Calculations on Hg2PbSe5Zn2 in I-4m2 with DFT-HSE06 (remark: without LO-TO splitting) yield an ω_max(Γ) of 208 cm^-1.
With DFT-PBEsol, we obtain for O2S3Sc2Sr2 in C2/m (remark: without LO-TO splitting) an ω_max(Γ) of 671 cm^-1.
With DFT-PBEsol, we obtain for IST (In3SbTe2) in Immm (at 1 GPa) a cell volume per atom of 28.0 Å³/atom.
With PET-MAD-S 1.6 (machine-learned potential), we obtain for B2 AuMg in Pm-3m a cell volume per atom of 17.6 Å³/atom. As measured, it has a volume of 17.31 Å³/atom (diffraction).
Calculations on Co3Ni2Pd in P-6m2 (-1% biaxial strain in the (11-20) plane) with DFT-r2SCAN yield a cell volume per atom of 11.4 Å³/atom.
Calculations on Hg2I2Sb in P-1 with HSE06+D3(BJ) yield an incompressibility of 17 GPa.
Calculations on HgKRbTe in F-43m with SevenNet-0+D3(BJ) (machine-learned potential) yield an E_f of -0.75 eV/atom.
With DFT-r2SCAN, we obtain for LuMgNS in P4/mmm (on the lattice of MgScNS) a minimum optical phonon frequency ω_min at the Γ point (imaginary modes negative) of -219.0 cm^-1.
Calculations on K3NaSe4Zn2 in Cm with DFT (LDA) yield a hole effective mass (harmonic mean over directions) of 0.715 m_0.
Calculations on Ta2RhCo in P4/mmm with DFT-r2SCAN yield an E_f of -0.24 eV/atom.
Calculations on Y3PtAl3Si2 in P-62m with SevenNet-0 (machine-learned potential) yield a G_VRH of 24.02 GPa, a Young's modulus (Voigt–Reuss–Hill average) of 65.88 GPa, an elastic stiffness coefficient c11 of 102.2 GPa, an elastic stiffness coefficient c12 of 70.38 GPa, an elastic stiffness coefficient c13 of 71.53 GPa and an elastic stiffness coefficient c33 of 151.0 GPa.
Calculations on BeMg3S2Te2 in Cm with r²SCAN+D3(BJ)-ATM yield a hole effective mass (harmonic mean over directions) of 0.617 m_0.